Simulation summary

[r²SCAN0] monoclinic BrCClN2Sr2 (Cm, #8): calculated max. energy gap near EF = 6.343 eV, calculated energy separation between the highest filled and lowest empty states = 6.343 eV
[HSE06 hybrid DFT] orthorhombic CuS3SnY (Ama2, #40), Hg(Cu), substituted fraction x = 1/6 (remark: doubtful): calculated max. energy gap near EF = 0.465 eV
[optPBE-vdW] hexagonal O11SrTa4 (P6322, #182): calculated max. energy gap near EF = 3.547 eV, calculated energy separation between the highest filled and lowest empty states = 3.547 eV
[GGA-PBEsol] monoclinic Bi3InSe6 (Cm, #8): calculated max. energy gap near EF = 0.459 eV, calculated energy separation between the highest filled and lowest empty states = 0.459 eV [experiment: Bi1.5In0.5Se3 (alloy, R-3m): band gap = 0.6 eV (film, optical)]
[GGA-PBEsol] rhombohedral Ba2LaO6Ta (R-3, #148), Y(Ba), 7.14% Y-doped: calculated max. energy gap near EF = 3.739 eV, calculated energy separation between the highest filled and lowest empty states = 0.000 eV
[HSE06 hybrid DFT] orthorhombic GaN6Sc5 (Pmmm, #47), V(Sc)^{0} (site 2 of 3), supercell of 48 atoms (remark: doubtful: the moment doesn't fit the electron count, so bands are partly filled on this k-mesh): calculated max. energy gap near EF = 1.511 eV, calculated energy separation between the highest filled and lowest empty states = 0.000 eV, total magnetic moment per cell = 0.750 μ_B, largest local magnetic moment (spin contribution) = 0.142 μ_B
[DFT-LDA] tetragonal Mg2SeTe (P4/mmm, #123): calculated max. energy gap near EF = 0.659 eV, calculated energy separation between the highest filled and lowest empty states = 0.659 eV
[HSE06 hybrid DFT] trigonal CsTeTl (P3m1, #156): calculated max. energy gap near EF = 2.135 eV, calculated energy separation between the highest filled and lowest empty states = 2.135 eV
[HSE12s] monoclinic CN2Zn (C2, #5), Ge(C), substituted fraction x = 1/8: calculated max. energy gap near EF = 3.902 eV, calculated energy separation between the highest filled and lowest empty states = 3.902 eV [experiment: undoped CN2Zn (I-42d): band gap = 4.32 eV (indirect gap)]
[DD-RSH-CAM] fergusonite LuNbO4 (C2/c, #15), Sr(Lu), substituted fraction x = 1/4: calculated max. energy gap near EF = 4.830 eV, calculated energy separation between the highest filled and lowest empty states = 1.020 eV, total magnetic moment per cell = 1 μ_B, largest local magnetic moment (spin contribution) = 0.396 μ_B
[HSE06 hybrid DFT] A-type O3Y2 (P-3m1, #164), Bi(Y), substituted fraction x = 1/12: calculated max. energy gap near EF = 4.799 eV, calculated energy separation between the highest filled and lowest empty states = 4.799 eV [experiment: undoped O3Y2 (Ia-3): band gap = 5.6 eV (approximate)]
[HSE06 hybrid DFT] Ga4In2S3Te3, Sb(Te) (next to 1 Ga and 2 In) in a sheet, 11.1% Sb-doped: calculated max. energy gap near EF = 1.324 eV, calculated energy separation between the highest filled and lowest empty states = 0.000 eV
[r²SCAN+D3(BJ)-ATM] orthorhombic MgO7Zn6 (Imm2, #44): calculated max. energy gap near EF = 1.415 eV, calculated energy separation between the highest filled and lowest empty states = 1.415 eV
[HSE06 hybrid DFT] tetragonal CdGeK2O4 (I-4, #82): calculated max. energy gap near EF = 4.045 eV, calculated energy separation between the highest filled and lowest empty states = 4.045 eV
[GGA-PBEsol] orthorhombic Ba3CaSe4 (Cmmm, #65): calculated max. energy gap near EF = 1.749 eV, calculated energy separation between the highest filled and lowest empty states = 1.749 eV
[PBE0] monoclinic Mg12NO29W6 (Cm, #8): calculated max. energy gap near EF = 3.842 eV, calculated energy separation between the highest filled and lowest empty states = 3.842 eV, largest local magnetic moment (spin contribution) = 0.655 μ_B
[r²SCAN50] monoclinic GeSb2Se2Te2 (Cm, #8), S(Te) (next to 3 Ge and 3 Sb), substituted fraction x = 1/12: calculated max. energy gap near EF = 1.545 eV, calculated energy separation between the highest filled and lowest empty states = 1.545 eV
[GGA-PBEsol] SrPdBi2O6 (R3), Na substituting for Sr, 1 in 4: calculated max. energy gap near EF = 0.650 eV, calculated energy separation between the highest filled and lowest empty states = 0.116 eV
[DD-r²SCANH] Zn2SeTe (P3m1), S substituting for Te (site 3 of 4), 1 in 12: calculated max. energy gap near EF = 1.848 eV, calculated energy separation between the highest filled and lowest empty states = 1.848 eV [experiment: undoped ZnSe0.5Te0.5 (alloy, F-43m): band gap = 2.12 eV]
[HSE06 hybrid DFT] monoclinic Ge2SSnTe2 (Pm, #6): calculated max. energy gap near EF = 1.128 eV, calculated energy separation between the highest filled and lowest empty states = 1.128 eV
[HSE06 hybrid DFT] delafossite AgInO2 (R-3m), Bi substituting for Ag, 1 in 7: calculated max. energy gap near EF = 0.944 eV, calculated energy separation between the highest filled and lowest empty states = 0.471 eV, total magnetic moment per cell = 2 μ_B [experiment: undoped AgInO2 (R-3m): optical gap = 1.9 eV (optical onset)]
[r2SCAN meta-GGA] Cd7HgSe7Te (Cm), neutral Cd vacancy (site 1 of 7), 32-atom cell: calculated max. energy gap near EF = 0.800 eV, calculated energy separation between the highest filled and lowest empty states = 0.000 eV
[GW (G₀W₀@r²SCAN)] trigonal Ba2F6Mg (P-3m1, #164), H(F), substituted fraction x = 1/18: calculated max. energy gap near EF = 8.887 eV, calculated energy separation between the highest filled and lowest empty states = 8.887 eV
[B1WC] triclinic MnS4Sb2 (P-1, #2), N(S) (site 2 of 4), substituted fraction x = 1/16 (remark: not the ground state; doubtful: the cells may differ in a second way, such as a distortion that only some of them made, so their differences needn't come from the stated change): calculated max. energy gap near EF = 0.604 eV, calculated energy separation between the highest filled and lowest empty states = 0.000 eV [experiment: undoped MnS4Sb2 (phase not stated): band gap = 1.0 eV (600 to 750 K, thermal gap, electrical conductivity)]
[r2SCAN meta-GGA] kesterite-type Cu2GeS4Zn, P(Ge), substituted fraction x = 1/5: calculated max. energy gap near EF = 0.433 eV, calculated energy separation between the highest filled and lowest empty states = 0.019 eV [experiment: undoped Cu2GeS4Zn (I-4): band gap = 2.07 eV (300 K, optical transmission)]
[HSE06 hybrid DFT] rhombohedral InNi2O6Ta (R3, #146), Se(O) (site 1 of 2), substituted fraction x = 1/24: calculated max. energy gap near EF = 3.453 eV, calculated energy separation between the highest filled and lowest empty states = 3.453 eV, total magnetic moment per cell = 0.000 μ_B, largest local magnetic moment (spin contribution) = 1.736 μ_B
[HSE06 hybrid DFT] orthorhombic AgCaS4Ta (Cmcm, #63): calculated max. energy gap near EF = 2.787 eV, calculated energy separation between the highest filled and lowest empty states = 2.787 eV
[DD-RSH-CAM] PtBr2I2 (P-1), neutral Br vacancy (site 2 of 2), 30-atom cell: calculated max. energy gap near EF = 1.497 eV, calculated energy separation between the highest filled and lowest empty states = 1.497 eV, total magnetic moment per cell = 1 μ_B, largest local magnetic moment (spin contribution) = 0.401 μ_B
[r²SCAN0] trigonal AgF6Ru (P-31c, #163) (remark: doubtful): calculated max. energy gap near EF = 2.722 eV
[r²SCANh] monoclinic AsCuF5 (C2/c, #15), O(F) (next to 1 As), substituted fraction x = 1/20 (remark: not the ground state): calculated max. energy gap near EF = 2.043 eV, calculated energy separation between the highest filled and lowest empty states = 1.624 eV, total magnetic moment per cell = 5 μ_B, largest local magnetic moment (spin contribution) = 1.102 μ_B
[LC-ωPBE] monoclinic Ge4SeTe3 (Cm, #8): calculated max. energy gap near EF = 4.141 eV, calculated energy separation between the highest filled and lowest empty states = 4.141 eV
[HSE06 hybrid DFT] stannite-type CdCu2Se4Sn, Ta(Sn), substituted fraction x = 1/4: calculated max. energy gap near EF = 0.967 eV, calculated energy separation between the highest filled and lowest empty states = 0.000 eV [experiment: undoped CdCu2Se4Sn (stannite, I-42m): band gap = 0.94 eV (300 K, direct, average or recommended value)]